* Se1 Te1 W1 [P6<sub>3</sub>mc]: LDA theoretical band-gap energy 0.76 eV
* 3R-niobium disulfide [R3m]: r2SCAN theoretical band-gap energy 0.00 eV [experimental value: NbS2 (P63/mmc): band gap = 0 eV (a metal, no gap)]
* As2 In3 P1 [P3m1]: HSE06 theoretical band-gap energy 0.72 eV [experimental value: As2 In3 P1 (alloy, F-43m): band gap = 0.7 eV (0 K, transmission edge and photoluminescence)]
* Zr3TiO8 [I-42m]: PBE theoretical band-gap energy 3.43 eV